Formula  Space group  System  experiment  Functional  Remark  Result
Ga₂CS  P3m1  (10-10) in-plane biaxial strain of +3.6%  -  GW (G0W0@PBE)  -  calculated E_g^dir 1.593 eV
MgCo₃Ni₃Sn₆  Cmm2  (001) in-plane biaxial strain of -1.6%  -  PBE  -  magnetic moment 0.09 μ_B/atom
Mg2STe  P4/mmm  -  -  PBEsol  -  volume 21.8 Å3/atom
ordered Sn₀.₅Ge₀.₅O₂  P2₁/c  +1.5% (100) biaxial strain, out-of-plane dimension fixed  -  rigid-ion Morse (force field)  -  energy relative to the unstrained structure 7.938 meV/atom; direction-averaged in-plane stress σ_ip (positive for tension) 7.677 GPa
CuAlAsBr  I212121  -  -  LDA  -  harmonic average of the effective mass of holes over crystal directions 0.707 m_e
α-ditungsten carbide  P-3m1  (0001) in-plane biaxial strain of -1.6%  -  MACE-MPA-0 (machine-learned potential)  -  volume 12.4 Å3/atom
In2BiF  P4/nmm  -  -  PBEsol  -  density ρ 7.657 g/cm^3; mean nearest-neighbor separation 2.776 Å; length of lattice vector a 4.031 Å; length of lattice vector c 12.21 Å; mean Bi-site bond distance (CN = 5) 3.108 Å
NaLaRu₂O₆  Amm2  (001) in-plane biaxial strain of +1%  -  PBE  -  magnetic moment 0.14 μ_B/atom
ordered Sc₀.₅In₀.₅N  P4/mmm  +1% uniaxial deformation along [110], cell otherwise fixed  -  r²SCAN  -  effective mass of electrons 0.13 m_e
rorisite (CaFCl)  P4/nmm  -  volume 17.23 Å³/atom (diffraction)  PBE  -  volume 17.7 Å3/atom
PdC6  P6/mmm  -  -  LDA  -  E_f 0.35 eV per atom
strontium iodide  Fm-3m  (001) in-plane biaxial strain of +3%  -  PBE+D3(BJ)  -  harmonic average of the effective mass of holes over crystal directions 0.593 m_e; energy relative to the unstrained structure 12.77 meV/atom; direction-averaged in-plane stress σ_ip (positive for tension) 1.574 GPa
SnSi4C5  I-4  -  -  PBE+D3(BJ)  -  volume 11.3 Å3/atom
CsLu₂CAs  P4mm  -  -  PBE  -  E_f -0.45 eV per atom
Al₈Te₂Se₅S  P3m1  -  -  HSE06@PBE  -  calculated E_g^dir 2.016 eV
In₂Ga₂As₃P  P3m1  (10-10) in-plane biaxial strain of +3%  -  PET-OMAD-S (machine-learned potential)  -  volume 25.8 Å3/atom
TaNbV₂O₁₀  P4  strained +1.12% in shear between [100] and [001]  -  PBEsol  -  energy relative to the unstrained structure 0.209 meV/atom; shearing stress 0.442 GPa
MoSTe  R3m  -2.4% (0001) biaxial strain, out-of-plane dimension fixed  -  GW (G0W0@PBE)  -  calculated VBM–CBM gap 0.84 eV
Na₂MgMnF₇  Imma  -  -  PBE+U  -  volume 13.0 Å3/atom
SnPtS4  C2/m  -1.5% biaxial strain in the (001) plane  -  GW (G0W0@PBE)  -  calculated VBM–CBM gap 1.36 eV
strontium subnitride  R-3m  -  density 3.547 g/cm³ (X-ray), a = 3.857, c = 20.696 Å (anti-CdCl2 type, neutron powder diffraction)  PBE+D3(BJ)  -  density ρ 3.656 g/cm^3; mean nearest-neighbor separation 2.596 Å; length of lattice vector a 3.814 Å; length of lattice vector c 20.47 Å; mean Sr-site bond distance (CN = 3) 2.596 Å
cadmium selenide  -  2D form  -  PBE  doubtful  IP 5.38 eV
La2Lu2N3F3  Pm  +1% biaxial strain in the (001) plane  -  HSEsol  -  calculated E_g^dir 3.034 eV
VSi3  Pm-3n  -  -  r2SCAN+rVV10  -  volume 13.1 Å3/atom
Cr₃Ta₃C₄  P-3m1  at 5 gigapascals  -  PBEsol  -  length of lattice vector a 3.014 Å; length of lattice vector c 14.15 Å; density ρ 11.14 g/cm^3; mean nearest-neighbor separation 2.050 Å
ordered Zr₀.₇₅Ti₀.₂₅O₂  P-4m2  at 10 gigapascals  -  GW (G0W0@PBE)  -  calculated VBM–CBM gap 3.91 eV
chromium tetraboride  Immm  (010) in-plane biaxial strain of +2%  -  optB86b-vdW  -  DOS within ~0.2 eV of E_F 0.116 states/eV per atom
cubic K2SnBr6  Fm-3m  -1.5% biaxial strain in the (110) plane  -  RPBE  -  energy relative to the unstrained structure 1.160 meV/atom; direction-averaged in-plane stress σ_ip (positive for tension) -0.340 GPa
Cd3AsBi  Cmme  -  -  PBE  -  DOS within ~0.2 eV of E_F 0.349 states/eV per atom
YNbN2Br2  -  sheet  -  HSE06  doubtful  IP 7.37 eV
MgCd₂STe₂  Imm2  -  -  PBE  -  lowest Γ-point phonon frequency excluding acoustic modes (imaginary reported as negative) 32.53 cm⁻¹
Ag₂Ni₃Sn₂  C2/m  (001) in-plane biaxial strain of -1.2%  -  PW91  -  DOS within ~0.2 eV of E_F 0.597 states/eV per atom